compound & symmetry & case & theory & remark & result & measured \\
\hline
CsLiTe (cesium lithium telluride) & Pnma & - & LDA & - & volume 36.0 Å³/atom & - \\
LaAgSe$_{2}$ (lanthanum silver selenide) & P2/m & - & PET-OMat-S (machine-learned potential) & - & frequency of the lowest Γ-point optical mode (negative values denote imaginary frequencies) 50.35 cm-1 & - \\
Hf3ZrS8 & P-3m1 & - & LDA & - & E$_{f}$ -1.82 eV per atom & - \\
vanadium disilicide (VSi$_{2}$) & Fddd & biaxial ε$_{∥}$ = -0.5%, (100) plane & r2SCAN & - & volume 12.4 Å³/atom & unstrained VSi2 (P6422): volume = 12.82 Å³/atom (diffraction) \\
MgZrCuAg & F-43m & - & PBEsol & - & electronic DOS in a window of about ±0.2 eV centered on the Fermi energy 0.480 states/eV per atom; avg. Fermi velocity v$_{F}$ 4.637 10⁵ m/s; shear modulus (VRH average) 42.32 GPa; Young's modulus (Voigt–Reuss–Hill average) 112.2 GPa; C$_{11}$ 140.0 GPa; C$_{12}$ 90.46 GPa & - \\
zinc peroxide (ZnO$_{2}$) & Pa-3 & biaxial ε$_{∥}$ = +1%, (001) plane & HSE06 & - & theoretical lowest direct band-gap energy E$_{dir}$ 4.557 eV; ΔE vs. the undeformed cell 1.480 meV atom⁻¹; half-trace of the in-plane stress tensor (compression negative) 2.381 GPa & - \\
Mg$_{4}$S$_{2}$SeTe & Cm & - & PBEsol & - & E$_{f}$ -1.22 eV per atom & - \\
PtNaPO$_{4}$ & I4/mcm & - & r2SCAN & - & crystal density 5.110 g/cm³; mean nearest-neighbor separation 1.773 Å; lattice constant a 6.185 Å; cell length c 10.64 Å; mean O–neighbor distance (2 nearest neighbors) 1.806 Å & - \\
Ca$_{3}$FeCu$_{2}$O$_{6}$ (calcium iron copper oxide) & C2/m & - & MS-B86bl & doubtful: it includes the strain energy of another functional's geometry & mixing enthalpy with respect to P4/mmm CaCuO$_{2}$ and P4/mmm CaFeO$_{2}$ -41.33 meV atom⁻¹ & - \\
Mg$_{2}$Cd$_{3}$STe$_{4}$ & R3m & - & r2SCANh & - & theoretical band gap 1.43 eV & - \\
Fr2AsIBr4 & I4mm, no. 107 & - & r2SCAN & - & frequency of the lowest Γ-point optical mode (negative values denote imaginary frequencies) 27.01 cm-1; mean clamped-ion dielectric constant 3.324; long-wavelength index of refraction (isotropic average) 1.823; double refraction (n$_{e}$ − n$_{o}$) -0.127 & - \\
FrPtH$_{2}$ (francium platinum hydride) & Cmcm & - & HSE06 & - & volume 24.1 Å³/atom & - \\